When titanium tetrabromide (space group #205) is calculated with r2SCAN+D4, the enthalpy of formation is -1.4 eV atom⁻¹. As measured, TiBr4 (Pa-3) has a formation enthalpy of -616.5 kJ/mol (powder, 298.15 K, calorimetry of the direct reaction of titanium with bromine).